PbHgSSe (space group Pmm2); DFT-PBEsol; unit cell dimension a: 4.246 Å; b-axis length: 5.654 Å; lattice parameter c: 4.211 Å; density ρ: 8.523 g/cc; mean nearest-neighbour distance: 2.737 Å; shortest Pb–neighbor distance in the first coordination shell: 2.827 Å
Li2AuSn (space group F-43m), at 6 GPa; optB88-vdW; volume per atom: 16 Å³/atom; vs experiment: Li2AuSn (F-43m) at ambient pressure: volume 16.68 Å³/atom (diffraction)
AuCuSn2 (space group P-3m1), -1.6% (0001) biaxial strain; PET-MAD-S 1.6 (machine-learned potential); strain energy per atom: 4.732 meV per atom; average in-plane stress (σ_xx + σ_yy)/2 (tensile > 0): -2.315 GPa
wurtzite aluminium antimonide; DFT-r2SCAN; volume per atom: 29 Å³/atom; vs experiment: AlSb (F-43m): volume 28.86 Å³/atom (diffraction)
L21 TiCo2Sn, at 1.5 GPa; LAK; mean Fermi velocity ⟨v_F⟩: 4.534 10⁵ m/s; largest local magnetic moment (spin contribution): 1.389 Bohr magnetons; vs experiment: TiCo2Sn (Fm-3m) at ambient pressure: ordered moment 1.03 μB (for Co, Moment per Co)
TaVSe5 (space group I4mm); DFT-PBEsol; volume per atom: 36 Å³/atom
TaSbO5 (space group Pmmm); DFT-PBE; maximum phonon frequency at Γ (simulation cell): 879.3 1/cm; ΔE vs. Pmma order: 17.92 meV per atom
CuMn2InTe4 (space group I-42m); DFT-PBEsol (remark: doubtful: it includes the strain energy of another functional's geometry); formation energy from the elements: 0.0 eV per atom
InGaAsSb (space group R3m), on the lattice of InGaPSb; PBE+D3; N(E) within ~0.2 eV of E_F: 0.107 states/eV per atom
HfCo2 (space group Fd-3m); DFT-PBE; N(E) within ~0.2 eV of E_F: 1.317 states/eV per atom; DOS spin polarization near E_F: -3.54 %; largest local magnetic moment (spin contribution): 0.322 Bohr magnetons
ScGa2AlO6 (space group R3); DFT-PBE; calculated E_g: 3.4 eV
MgZnSiGeO6 (space group R3), -0.5% uniaxial strain along [0001]; rigid-ion Morse (force field); volume per atom: 9 Å³/atom
NbTaCSi (space group Pmm2), on the lattice of NbWCSi; DFT-PBEsol; calculated E_g: 0.0 eV
ScYAlN3 (space group P3m1); DFT-PBEsol (remark: without LO-TO splitting); highest-frequency Γ mode without LO–TO splitting: 659 1/cm
ordered AlP0.25As0.25Sb0.5 (space group R3m); PBE+D3(BJ) (remark: doubtful); electron effective mass m*: 0.19 m_0
cobaltous oxide (space group P42/mmc); DFT-PBEsol; softest optical mode frequency at q = 0 (negative if unstable): 198.8 1/cm
Hf3Zr4N7 (space group C2/m); DFT-PBE; volume per atom: 12 Å³/atom
AsP2 (space group C2/m); PBE+D3(BJ); density ρ: 4.781 g/cc; mean nearest-neighbour distance: 2.474 Å; unit cell dimension a: 6.157 Å; b-axis length: 3.535 Å; lattice parameter c: 4.368 Å; conventional unit cell angle β: 90.33 degrees
AgPt3 (space group Pm-3m), on the lattice of CuPt3; EAM (force field); Voigt–Reuss–Hill shear modulus: 90.73 GPa; Young's modulus E in the Hill approximation: 250.6 GPa; elastic modulus C11: 427.3 GPa; elastic modulus C12: 314.1 GPa; elastic modulus C44: 124.5 GPa
LiGa2 (space group P6/mmm); DFT-PBEsol (remark: doubtful); mean Fermi velocity ⟨v_F⟩: 9.068 10⁵ m/s
cubic BaZrO3 (space group Pm-3m); DFT (LDA); calculated E_g: 3.1 eV; vs experiment: band gap 4.8 eV (cubic perovskite, powder, UV-visible spectroscopy)
KBiZr2O6 (space group P4/mmm); HSE06@PBE; calculated direct band gap: 4.152 eV
TaMoS4 (space group R3m); PBE+D3(BJ); formation energy from the elements: -1.1 eV per atom
PbSbS2Br (space group C2/m), +2% strain along the [100] axis, no transverse cell relaxation; DFT-PBEsol; softest optical mode frequency at q = 0 (negative if unstable): 18.32 1/cm; mean electronic dielectric constant ε_∞: 10.24; mean long-wavelength refractive index: 3.200